WC-type NbN
functional: AM05
volume: 10.7 A^3/atom
experiment: volume = 10.44 Å³/atom (diffraction)